Computed values

formula	space group	method	rate of change of the top mode's frequency with pressure [cm-1/GPa]	mode Grüneisen parameter γ of the highest optical phonon	minimum mode Grüneisen parameter γ_min (ω ≥ 50 cm-1)	incompressibility [GPa]	experiment
CaMg2Bi2	P-3m1	r2SCAN+rVV10	5.6	0.93	0.93	40	bulk modulus 37 GPa (synchrotron XRD in a diamond anvil cell)
MoPt2-type VPt2	-	r2SCAN meta-GGA	2.4	2.48	2.3	238	-
trigonal Te	P3121	r2SCAN+rVV10	-2.9	-0.40	-1.3	20	bulk modulus 23 GPa (298 K)
Nb3B2	P4/mbm	r2SCAN meta-GGA	4.4	1.67	1.08	243	-